PET-OMat-S (machine-learned potential) gives BaF$_{6}$Sn in R$\bar{3}$ a volume per atom of 15.8 Å^3/atom.
DFT (PBEsol) gives diamond (C) a volume per atom of 5.6 Å^3/atom. When it is measured, the volume is 5.67 Å³/atom (303 K, diffraction).
DFT-LDA predicts that wurtzite-derived GeMgN$_{2}$ has a volume per atom of 11.5 Å^3/atom.
PET-MAD-S 1.6+D3(BJ) (machine-learned potential) gives ordered Hf$_{0.5}$Zr$_{0.5}$Se$_{2}$ in P2$_{1}$/m a volume per atom of 22.8 Å^3/atom.
DFT (PBEsol) predicts that hcp Zn in P63/mmc has a volume per atom of 14.2 Å^3/atom. As measured, Zn (P63/mmc) has a volume of 15.21 Å³/atom (diffraction).
DFT (PBEsol) gives AsO$_{14}$Sb$_{3}$Si$_{2}$ in P3 a volume per atom of 14.6 Å^3/atom.
SevenNet-l3i5 (machine-learned potential) gives SiO2 in P6422 a volume per atom of 14.0 Å^3/atom. In the lab, it shows a volume of 13.23 Å³/atom (diffraction).
PET-OMat-S+D3(BJ) (machine-learned potential) predicts that ordered GaTe$_{0.25}$Se$_{0.375}$S$_{0.375}$ in P3m1 has a volume per atom of 24.6 Å^3/atom.
DFT (PBE) gives AgAu$_{2}$CuSn$_{2}$ in Cmcm a volume per atom of 20.0 Å^3/atom.
DFT (PBE) gives TiNbO4 in Cmmm a volume per atom of 11.3 Å^3/atom.
PET-OMat-S (machine-learned potential) predicts that Ga$_{4}$NP$_{3}$ in P$\bar{4}$3m has a volume per atom of 18.3 Å^3/atom.
PET-OMat-S (machine-learned potential) gives CdZnSb4 in F222 a volume per atom of 30.7 Å^3/atom.